Simulation summary

Within PET-OMAD-S (machine-learned potential), Cl<sub>6</sub>Cs<sub>2</sub>InNa (Fm-3m, No. 225) is found to have a lowest optical-branch frequency at the BZ center (negative for an imaginary mode) of 21.74 1/cm.
CdMg<sub>2</sub>Se<sub>4</sub>Zn (I-4, No. 82) was studied in PBEsol, where its electron band mass equals 0.14 m_e.
InAlGa2TeSe3 (Cm) (+0.8% biaxial strain in the (100) plane) was studied in B1WC, where its computed minimum direct band gap equals 1.287 eV.
HfSiTa (Fmmm, No. 69) was studied in r²SCAN, where its average volume per atom equals 17.1 Å3/atom.
Within r²SCAN, C<sub>2</sub>PV<sub>4</sub>Zn (P-6m2, No. 187) is found to have a ΔH<sub>f</sub> of -0.64 eV/atom.
In2Al3PAs4 (I-4m2) (at 2 GPa) was studied in HSE06, where its computed minimum direct band gap equals 1.907 eV.
Within LDA, AsCaNi<sub>4</sub>P<sub>2</sub> (P4/mmm, No. 123) is found to have an average DOS within approximately ±0.2 eV of the Fermi level of 0.625 states/eV per atom.
BiSb3S6 (Cm) was studied in rVV10, where its electron band mass equals 0.23 m_e.
AgCuSc<sub>2</sub>Se<sub>4</sub> (I-42m, No. 121) (+0.75% uniaxial strain along [001]) was studied in PBEsol (remark: without LO-TO splitting), where its ω<sub>max</sub>(Γ) equals 272 1/cm.
Within PET-OMAD-S (machine-learned potential), Al<sub>2</sub>AsSb (Pmn2<sub>1</sub>, No. 31) (at 4.5 GPa) is found to have an isotropic average of the lattice thermal conductivity tensor at 300 K of 15.36 W/(m K) and an average κ<sub>L</sub> at 300 K (isotopically pure) of 15.50 W/(m K).
Within LDA, In<sub>4</sub>Ni<sub>3</sub>Pd (Im-3m, No. 229) is found to have an average DOS within approximately ±0.4 eV of the Fermi level of 0.433 states/eV per atom and a ΔH<sub>mix</sub> relative to PdIn (Pm-3m) and NiIn (Pm-3m) of 25.06 meV atom⁻¹.
NiSbSn (R-3m, No. 166) was studied in PBEsol, where its bulk modulus B<sub>0</sub> equals 96 GPa.
Within PBEsol, AlInLi<sub>2</sub>S<sub>3</sub>Se (P1, No. 1) is found to have a hole effective mass (harmonic mean over directions) of 0.701 m_e, an isotropic shear modulus μ (Hill approximation) of 17.74 GPa, a Young's modulus (Voigt–Reuss–Hill average) of 46.55 GPa, a highest Γ-point phonon frequency of the simulation cell of 426.7 1/cm, a ΔH<sub>mix</sub> relative to Li<sub>2</sub>InAlSe<sub>4</sub> (I-4) and Li<sub>2</sub>InAlS<sub>4</sub> (I-4) of 2.366 meV atom⁻¹ and a Poisson's ratio (Voigt–Reuss–Hill average) of 0.312.
zinc blende CaO was studied in r²SCAN, where its ΔH<sub>f</sub> equals -2.97 eV/atom. In the lab, CaO (cubic, Fm-3m) shows a formation enthalpy of -635.5 kJ/mol, or -3.293 eV/atom (293 K).
AsCsS<sub>2</sub> (Cm, No. 8) was studied in PBEsol, where its ΔH<sub>f</sub> equals -0.55 eV/atom.
BaCaCdSb<sub>2</sub> (Cmc2<sub>1</sub>, No. 36) was studied in r²SCAN, where its volumetric mass density equals 5.293 g/cm^3, its mean nearest-neighbour distance equals 3.074 Å, its unit cell dimension a equals 4.751 Å, its b-axis lattice constant equals 18.82 Å, its length of lattice vector c equals 7.483 Å and its average nearest-neighbor distance at the 4-coordinate Cd site equals 2.921 Å.
BaCaPtSr<sub>2</sub> (P4/mmm, No. 123) was studied in PBEsol, where its ΔH<sub>f</sub> equals -0.38 eV/atom.
Within LDA, RbO (Cmce) (remark: doubtful: it includes the strain energy of another functional's geometry) is found to have a ΔH<sub>f</sub> of -1.32 eV/atom. As measured, Rb2O2 (Immm) has a formation enthalpy of -472 kJ/mol (298 K).
MgScAgNi (F-43m) (on the lattice of MgScPdNi) was studied in PBEsol, where its total magnetic moment per atom equals 0.00 μ_B/atom.
Within HSE03, AgAu<sub>2</sub>Cu<sub>2</sub> (C2/c, No. 15) (+0.75% biaxial strain in the (001) plane) is found to have an average DOS within approximately ±0.2 eV of the Fermi level of 0.237 states/eV per atom, a ΔE vs. the undeformed cell of 0.872 meV atom⁻¹ and an average in-plane stress (tensile positive) of 1.147 GPa.
F<sub>2</sub>O<sub>3</sub>SnSr<sub>2</sub> (P4/nmm, No. 129) was studied in r²SCAN (remark: without LO-TO splitting), where its ω<sub>max</sub>(Γ) equals 708 1/cm.
CdHgTe<sub>2</sub> (Pmn2<sub>1</sub>, No. 31) was studied in r²SCAN, where its average volume per atom equals 35.4 Å3/atom.
S (P3221) was studied in HSE06+D3 (remark: without LO-TO splitting), where its ω<sub>max</sub>(Γ) equals 525 1/cm. When S (Fddd) is measured, the highest zone-centre phonon is 476.8 cm⁻¹ (vibrational spectroscopy below 20 K).
Cd5OS4 (I-4m2) was studied in PET-OMAD-S (machine-learned potential), where its average volume per atom equals 22.7 Å3/atom.